formula  space group  system  theory  remark  result  lab value
NaPoSe2  I41/amd, No. 141  (101) face, 10.7 Å thick layer  r2SCAN  -  avg. NN distance rNN 2.834 Å; geometric slab thickness excluding atomic radii 9.022 Å; minimum atomic pair distance r_min 2.709 Å  -
ScCrO4  I41/amd, No. 141  W on the Cr site, site fraction 1/6  PBEsol+U  -  electronic density of states near the Fermi level (within about 0.4 eV) 0.126 states/eV per atom; spin polarization P close to the Fermi level 100 %; total spin moment per cell 6 μ_B; maximum site-projected spin moment 1.577 μ_B  -
Mg4La2PtPd  Amm2  -  r2SCAN  -  unit-cell parameter a 8.340 Å; unit-cell parameter b 4.319 Å; lattice constant c 10.48 Å  -
Ba2HfS2Se2  I4/mmm, No. 139  (100) face, 12.3 Å thick layer  HSE06  -  E_vac − E_VBM 4.87 eV  -
Ta2MoAlN2  P21/m, No. 11  Ti on the Ta site (site 1 of 2), site fraction 1/8  r2SCAN  -  substitution energy E_sub -1.48 eV  -
CrB-type YSi  Cmcm  In substituting for Si, 1 in 16  SevenNet-l3i5 (machine-learned potential)  -  substitution energy E_sub 1.17 eV  -
NaMnSi2O6  C2/c, No. 15  Pt on the Mn site, site fraction 1/4  optPBE-vdW  doubtful: it includes the strain energy of another functional's geometry  substitution energy E_sub 4.60 eV  -
Hf3NbCN2  Imm2, No. 44  -  MACE-MPA-0 (machine-learned potential)  without LO-TO splitting  highest phonon wavenumber at q = 0 (without LO–TO splitting) 520 cm-1  -
BiSbAs2  Pm, No. 6  neutral Bi on the Sb site, 32 atoms/cell  r2SCAN  -  electronic density of states near the Fermi level (within about 0.4 eV) 0.122 states/eV per atom  -
YbBr2 (ytterbium(II) bromide)  Pbcn, No. 60  -  HSE06  4f levels left out  calculated widest band gap in the vicinity of the Fermi level 5.691 eV; calculated HOMO-LUMO gap 5.691 eV  -
Ti5CN4  I4/mmm, No. 139  -  PBEsol  -  incompressibility 295 GPa  -
ZnBF5  C2/c, No. 15  Ga on the Zn site, site fraction 1/4  PET-OMat-S+D3(BJ) (machine-learned potential)  -  substitution energy E_sub 1.25 eV  -
SrMn2Ge2  Fmmm, No. 69  -  PBEsol+SOC  -  electronic density of states near the Fermi level (within about 0.4 eV) 0.788 states/eV per atom; max. abs. orbital moment on a single atom 0.022 μ_B  -
ordered GaTe0.5Se0.5  P63mc, No. 186  -  PET-MAD-S 1.6+D3(BJ) (machine-learned potential)  -  mean atomic volume 27.2 Å3/atom  -
Zr2ZnIn  P4/mmm, No. 123  (110) face, 6.4 Å thick layer  r2SCAN+D3(BJ)  -  surface energy σ 1.74 J/m^2  -
Ag3VTe4  Pmn21  I substituting for Te (site 3 of 3), 1 in 16  PBEsol  -  total spin moment per cell 1 μ_B; maximum site-projected spin moment 0.980 μ_B  -
SrMgAu5  I-4m2, No. 119  (100) face, 7.1 Å thick layer  rev-vdW-DF2  -  electronic density of states near the Fermi level (within about 0.2 eV) 0.325 states/eV per atom  -
FeCo4Ni7  P-1, No. 2  -  r2SCAN+rVV10  doubtful: it includes the strain energy of another functional's geometry  E_f -0.04 eV/atom  -
Cs2BaSn2S4  C2/m, No. 12  (010) face, 4.1 Å thick layer  LDA  doubtful: it includes the strain energy of another functional's geometry  surface energy σ 0.27 J/m^2  -
ordered Sn0.2Si0.8  Cm, No. 8  neutral Si on the Sn site, 30-atom simulation cell, Sn-rich chemical potentials  HSE06  doubtful: it includes the strain energy of another functional's geometry  energy of formation -0.41 eV  -
CrCo  Pmma  (001) surface, 17.2 Å film  PBEsol  -  surface energy σ 3.39 J/m^2  -
α-nickel molybdate  -  -  PBEsol+SOC  -  maximum site-projected spin moment 1.512 μ_B; max. abs. orbital moment on a single atom 0.149 μ_B  ordered moment = 1.45 μB (for Ni, 1.5 K, neutron powder diffraction)
K3Cu3P2  R-3m, No. 166  neutral Cu on the P site, relative to the pure elements, supercell of 32 atoms  r2SCAN  -  energy of formation 3.71 eV  -
Ni3AuSn6  R-3m, No. 166  (11-20) face, 6.4 Å thick layer  r2SCAN  -  work function φ 4.50 eV  -
C15 NbCo2  Fd-3m  Ru substituting for Co, 1 in 16  r2SCAN  -  substitution energy E_sub -0.09 eV  -
Ba2AuSn3  Fmmm, No. 69  Pt on the Au site, site fraction 1/4  N12  doubtful: it includes the strain energy of another functional's geometry  substitution energy E_sub -0.28 eV  -
Ba3Sr2SnS6  C2, No. 5  -  PBEsol  -  mean atomic volume 28.9 Å3/atom  -
Sr3Si2As4  C2/c, No. 15  (001) face, 12.4 Å thick layer  HSE06  -  calculated band-gap energy 1.65 eV  -
YHfNi  P4/nmm, No. 129  -  PBEsol  -  E_f -0.32 eV/atom  -
Ga3Al2As3Sb2  Cm, No. 8  Si on the As site (next to 1 Al and 3 Ga), site fraction 1/9  r2SCAN  doubtful  substitution energy E_sub 1.51 eV  -
ZrMnRh2  P4/mmm, No. 123  neutral Rh on the Mn site, 32 atoms/cell  PBEsol  not the ground state  electronic density of states near the Fermi level (within about 0.4 eV) 0.608 states/eV per atom; spin polarization P close to the Fermi level 8.55 %; total spin moment per cell 31.63 μ_B  -
Fe2Ni3Cu  P4/mmm, No. 123  -  PBEsol  -  E_f -0.03 eV/atom  -